DFT results

WC run on SnSe, nanosheet, ε_biax = +1.5% in plane finished: calculated band gap E_g = 0.8 eV
AM05 run on Ba₂SnNbO₆ [P4/mmm] finished: calculated band gap E_g = 0.0 eV
PBE run on Sc₂GeTiO₇ [Cm] finished: calculated band gap E_g = 4.0 eV
r2SCAN run on HfZr2TiN4 [Imma], Imma order with 46% unlike pairs finished: calculated band gap E_g = 0.0 eV
PBE run on Pb2ZrHfO6 [Pmm2] finished: calculated band gap E_g = 2.3 eV
LDA run on LaF₃ [P3̄m1], pressurized to 12 GPa finished: calculated band gap E_g = 7.0 eV; vs observed: LaF3 (P-3c1) at ambient pressure: band gap = 9.7 eV
HSE06+D3(BJ)-ATM run on WMoSe₄ [Pmmn], uniaxially strained by +1% along [010] finished: calculated band gap E_g = 1.3 eV; vs observed: Mo0.5W0.5Se2 (monolayer, P63/mmc): optical gap = 1.63 eV (monolayer, 12 K, photoluminescence)
HSE06 run on Mg₂Cd₄Se₃Te₃ [P3m1] finished: calculated band gap E_g = 1.4 eV
PBE run on PbCdBr₄ [P2/m] finished: calculated band gap E_g = 2.7 eV
HSEsol run on WZrS₂Te₂ [P6̄m2] finished: calculated band gap E_g = 0.0 eV
LAK run on Mg₂Cd₂ZnHgTe₆ [C2], ε_biax = +1% in the (100) plane, all other strains zero finished: calculated band gap E_g = 1.4 eV
PBEsol run on CuS [Fm-3m] finished: calculated band gap E_g = 0.0 eV